Simulation summary

According to GGA-PBEsol, CuNi4Pt3 (I4/mmm) (5 GPa) has a net magnetization of 0.37 μB/atom.
At the GGA-PBEsol level, Cu2Ga2S3Te (C2) shows a polycrystalline transverse sound velocity of 2.582 km s⁻¹ and a Debye characteristic temperature from elastic data of 315.6 K.
At the r2SCAN meta-GGA level, LaLiSe2 (R-3m) shows a formation energy of -1.97 eV atom⁻¹.
According to PBE0, Cd2K2SSeTe (Cm) has a computed VBM–CBM gap of 2.84 eV.
At the GGA-PBEsol level, Mg3Zr2TaZn3Sn3 (P-1) (P-1 order with 56% unlike pairs) shows a N(E) within ~0.4 eV of E_F of 0.450 states/eV per atom and a relative energy vs. the P-1 ordering with 67% heteroatomic pairs of -2.177 meV per atom.
According to HSE06 hybrid DFT, AlCoPtTi (P4_222) has a computed VBM–CBM gap of 0.00 eV.
At the MACE-MPA-0 (machine-learned potential) level, As4MgMo2Zn (P-3m1) (remark: doubtful: it relaxed to a cell whose proportions differ from the given one's by over 8%) shows a Hill-averaged shear modulus G_H of 34.20 GPa, a VRH-averaged elastic modulus E of 90.88 GPa, a C11 of 134.8 GPa, a C12 of 42.31 GPa, a C13 of 82.50 GPa and a C33 of 118.0 GPa.
In the lab, unstrained HfTe5 (Cmcm) shows a volume of 32.95 Å³/atom (diffraction). At the r2SCAN+D3(BJ) level, HfTe5 (Cmcm) (+1.5% uniaxial strain along [001]) shows a volume per atom of 33.7 Å3/atom.
According to r2SCAN meta-GGA, AuRhScSn (I-4m2) (remark: doubtful) has a unit cell dimension c of 7.280 angstrom.
According to r2SCAN meta-GGA, AsBrCl2Mn3 (Pm) has a maximum local spin moment of 4.454 Bohr magnetons.
According to r2SCAN meta-GGA, FeNi4Pd2Pt (P2/m) has a net magnetization of 0.94 μB/atom.
At the GGA-PBEsol level, Al2C2Ta (C2/m) (C2/m-type ordering) shows a formation energy of 0.03 eV atom⁻¹.